Simulation summary

We ran RPBE on ordered Ba₀.₅Sr₀.₅Ga₄ [C2/m] and found that its enthalpy of formation is -0.46 eV per atom.
When Cd₂SnSe₂Te [Imm2] is calculated with DFT (PBEsol), the enthalpy of formation is -0.39 eV per atom.
We ran DFT (LDA) on TaNbCN [Pm] (remark: doubtful: it includes the strain energy of another functional's geometry) and found that its enthalpy of formation is -0.49 eV per atom.
We ran DFT (PBEsol) on HfRuSi [F4̄3m] and found that its enthalpy of formation is -0.42 eV per atom.
When Al3PAs2 [Imm2] is calculated with SevenNet-0 (machine-learned potential), the enthalpy of formation is -0.55 eV per atom.
When VFeP₂S₆ [C2] is calculated with DFT (LDA) (remark: doubtful: it includes the strain energy of another functional's geometry), the enthalpy of formation is -0.44 eV per atom.
When AlIn₅P₆ [Cm] is calculated with SevenNet-l3i5 (machine-learned potential), the enthalpy of formation is -0.30 eV per atom.
In experiments on Si2N2O (Cmc21), the formation enthalpy is -888 kJ/mol, or -1.84 eV/atom (powder, 298.15 K, Knudsen-cell mass spectrometry). We ran DFT (PBE) on disilicon dinitride oxide (Si₂N₂O) [Cmc2₁] and found that its enthalpy of formation is -1.61 eV per atom.